Simulation summary

| crystal | space group | case | theory | remark | result | measured |
|---|---|---|---|---|---|---|
| InSb5Al2N8 | I-4m2, tetragonal | - | PBE | - | electronic DOS in a window of about ±0.4 eV centered on the Fermi energy 0.446 states/eV per atom | - |
| Si2CGe | P3m1, trigonal | -2.4% uniaxial deformation along [0001] | GFN1-xTB (tight binding) | - | electronic DOS in a window of about ±0.2 eV centered on the Fermi energy 0.053 states/eV per atom; strain-induced change in total energy 7.259 meV atom⁻¹; uniaxial stress σ (positive in tension) -5.827 GPa | - |
| RuCo2Cu | Cm, monoclinic | biaxial ε∥ = +1.5%, (100) plane | PBE | doubtful | electronic DOS in a window of about ±0.2 eV centered on the Fermi energy 1.184 states/eV per atom; direction-averaged in-plane stress σip (positive for tension) 6.090 GPa | - |
| Pb2TiSnO6 | I4mm | - | MACE-MPA-0 (machine-learned potential) | - | softest optical mode frequency at q = 0 (negative if unstable) -73.71 1/cm | - |
| ordered BiI0.5Br0.5 | Cm, monoclinic | +1.5% [100]/[010] shear strain | PBE+D3(BJ) | - | directional harmonic mean hole mass ⟨1/mh*⟩⁻¹ 0.516 m0; strain-induced change in total energy 0.414 meV atom⁻¹; τ 0.242 GPa | - |
| defect chalcopyrite CdAl2S4 | I-4 | +2% biaxial strain in the (110) plane | HSE06@PBE | - | computed band gap 3.83 eV | unstrained CdAl2S4 (I-4): band gap 3.82 eV (single crystal, 295 K, transmittance and reflectance) |
| GaAl2Bi3 | P3m1, trigonal | in the unit cell of GaAl2Sb3 | PBEsol | - | stiffness matrix element C44 19.27 GPa | - |
| BaK2S2 | P-3m1, trigonal | -0.5% uniaxial deformation along [11-20] | PBEsol | - | computed band gap 2.70 eV | - |